First-principles data

1. monoclinic potassium diuranate (K2U2O7) [No. 14]: HSE06 computed least direct gap 3.61 eV
2. orthorhombic Cs2N2O5 [No. 46]: HSE06 computed least direct gap 4.34 eV, computed band gap with spin-orbit coupling 4.25 eV
3. monoclinic ZnCu2SiTeSe3 [No. 8]: HSE06 computed least direct gap 1.38 eV, computed band gap with spin-orbit coupling 1.30 eV
4. MgAlCrS4 [Imma]: HSE06 computed least direct gap 3.04 eV, density 2.93 g/cm³, energy above competing phases 3 meV/atom
5. wurtzite-stannite copper zinc germanium sulfide [No. 31]: HSE06+D3 computed least direct gap 1.99 eV, computed band gap with spin-orbit coupling 1.99 eV, density 4.50 g/cm³, energy above competing phases 5 meV/atom [measured: smallest direct gap = 2.38 eV (300 K, electrolyte electroreflectance), band gap = 2.25 eV (wurtz-stannite, direct), density = 4.35 g/cm³ (orthorhombic wurtz-stannite, calculated from X-ray cell)]
6. hexagonal potassium diselenide (K2Se2) [No. 189]: r²SCAN+rVV10 computed least direct gap 1.54 eV
7. rhombohedral Mo2Ba3O9 [No. 167]: HSE06 computed least direct gap 4.27 eV, computed band gap with spin-orbit coupling 4.21 eV
8. orthorhombic Zn2BaSi2O7 [No. 63]: HSE06 computed least direct gap 5.47 eV
9. trigonal ScAgSe2 [No. 164]: HSE06 computed least direct gap 2.26 eV, computed band gap with spin-orbit coupling 1.43 eV, density 5.88 g/cm³, energy above competing phases 7 meV/atom [measured: ScAgSe2 (orthorhombic, AgErSe2 type, P212121): density = 5.33 g/cm³ (X-ray density)]
10. In4Se3S2 [P3m1]: HSE06 computed least direct gap 1.25 eV
11. tetragonal Bi2NdO4I [No. 123]: HSE06 (remark: 4f levels left out) computed least direct gap 2.50 eV
12. SrSn2P2 [R-3m]: HSE06 computed least direct gap 0.23 eV
13. monoclinic ZnNaRbP2O7 [No. 14]: HSE06 computed least direct gap 6.38 eV
14. rhombohedral NpAc6O12 [No. 148]: HSE06 computed least direct gap 3.68 eV
15. orthorhombic In2MgGeN4 [No. 31]: HSE06 computed least direct gap 2.18 eV, computed band gap with spin-orbit coupling 2.18 eV
16. monoclinic Sn3Ca2O8 [No. 12]: r2SCAN computed least direct gap 3.55 eV
17. orthorhombic Mg2BaO3 [No. 71]: HSE06 computed least direct gap 4.93 eV, density 4.92 g/cm³, energy above competing phases 47 meV/atom
18. trigonal InGeSe3 [No. 162]: HSE06 computed least direct gap 1.71 eV, computed band gap with spin-orbit coupling 1.21 eV
19. AgPb4O4Cl [P4/n]: HSE06 computed least direct gap 3.42 eV
20. VSiO3 [C2/c]: HSE06 computed least direct gap 3.48 eV, density 4.02 g/cm³, energy above competing phases 30 meV/atom
21. orthorhombic barium metaniobate (BaNb2O6) [No. 51]: HSE06 computed least direct gap 3.89 eV, computed band gap with spin-orbit coupling 3.27 eV [measured: BaNb2O6 (C2221): band gap = 3.77 eV (powder, diffuse reflectance), band gap = 3.84 eV (powder, diffuse reflectance)]
22. double perovskite MoLa2LiO6: HSE06 computed least direct gap 1.58 eV
23. rhombohedral Co2Sr3O6 [No. 167]: HSE06 computed least direct gap 2.69 eV
24. monoclinic ZrSi2O6 [No. 15]: HSE06 computed least direct gap 6.90 eV